First-principles data

C (R-3m), free-standing 2D crystal, 5 ML by rev-vdW-DF2 → vacuum work function 4.45 eV; vs expt.: C (graphene, P63/mmc): work function 4.6 eV (monolayer)
(11-20)-oriented TaNbN2 surface (P-6m2), 8.9 Å thick film by GGA-PBE → vacuum work function 4.26 eV